r²SCAN run on Zr2NiSi (space group P21/m) finished: near-Fermi-level density of states (DOS, window half-width ≈ 0.2 eV) = 0.861 states/eV per atom
RPA@r2SCAN run on ZnTiF6 (space group Fm-3m) finished: formation enthalpy = -3.1 eV/atom
HSEsol run on AgGaSeTe (space group Cc), at 6 GPa finished: calculated band-gap energy = 1.5 eV
WC run on Ag2SrGeCl6 (space group R3) finished: electron band mass = 1.22 mₑ
HSE06 run on K3BO3 (space group P63/m) finished: calculated smallest direct gap = 2.621 eV
LDA run on La4As3Sb (space group Cmmm) finished: mean atomic volume = 29 Å³/atom
HSE06 run on Ba2ZnSeO6 (space group Fm-3m) finished: electron band mass = 0.22 mₑ
PBEsol run on VAg (space group P4/nmm) (remark: doubtful: the cell is unstable against strain in DFT) finished: stiffness matrix element C11 = 292.9 GPa, stiffness matrix element C12 = 91.20 GPa, stiffness matrix element C13 = 114.6 GPa, stiffness matrix element C33 = 211.1 GPa, stiffness matrix element C44 = 16.08 GPa
r2SCAN+D3(BJ) run on SrAuBi (space group I41md) finished: near-Fermi-level density of states (DOS, window half-width ≈ 0.2 eV) = 0.343 states/eV per atom
BLYP run on epsilon-Ti2N (space group P42/mnm), +1.5% uniaxial strain along [110], other dimensions held finished: near-Fermi-level density of states (DOS, window half-width ≈ 0.2 eV) = 0.512 states/eV per atom
vdW-DF2 run on CaCu2Al3 (space group P6/mmm) finished: near-Fermi-level density of states (DOS, window half-width ≈ 0.2 eV) = 0.291 states/eV per atom
mBEEF run on Cs2NaFeCl6 double perovskite (space group Fm-3m) finished: mean atomic volume = 29 Å³/atom; vs experimental value: volume 27.64 Å³/atom (300 K, diffraction)
HSE06 run on NbP2 (space group C2/m), +1% biaxial strain in the (001) plane, other dimensions held finished: calculated band-gap energy = 0.0 eV
PBEsol run on LiHfPtTl (space group F-43m) finished: stiffness matrix element C44 = 91.31 GPa, ν (Hill average) = 0.312, polycrystalline longitudinal sound velocity = 3.870 km/s, vt (polycrystal) = 2.022 km/s, elastic Debye temperature θD = 262.1 K
LAK run on Ti6PdSn (space group Pm-3) (remark: doubtful: the average over energy may be far from the value at the Fermi level itself, and can even change the other way) finished: near-Fermi-level density of states (DOS, window half-width ≈ 0.2 eV) = 0.998 states/eV per atom
HSE06 run on AlB2N3 (space group Imm2), -1% biaxial strain in the (010) plane finished: calculated smallest direct gap = 4.715 eV